Formula; Space group; System; Functional; Volume [Å³ per atom]; measured
Th(AsO4)Cl; C2/c, #15; -; DFT (r2SCAN); 21.6; -
RbSbB2O6; Pmn21, #31; -; DFT (r2SCAN); 13.3; RbSbB2O6 (Cc): volume 12.67 Å³/atom (293 K, diffraction)
trirutile Al2TeO6; -; -; DFT-PBE; 10.0; -
Ta12Re4PdSe2; I4/mmm; no spin; r2SCAN+rVV10; 17.4; -
NbMo2CoB3; Cmcm, #63; -; DFT (r2SCAN); 10.5; -
Mn2Co2RhSb; P4mm; -; DFT (r2SCAN); 13.5; -
ZrFe6Ge6; P6/mmm, #191; -; DFT-PBE; 13.8; volume 13.59 Å³/atom (diffraction)
CsCrF3; P3121, #152; -; r2SCAN+rVV10; 16.1; -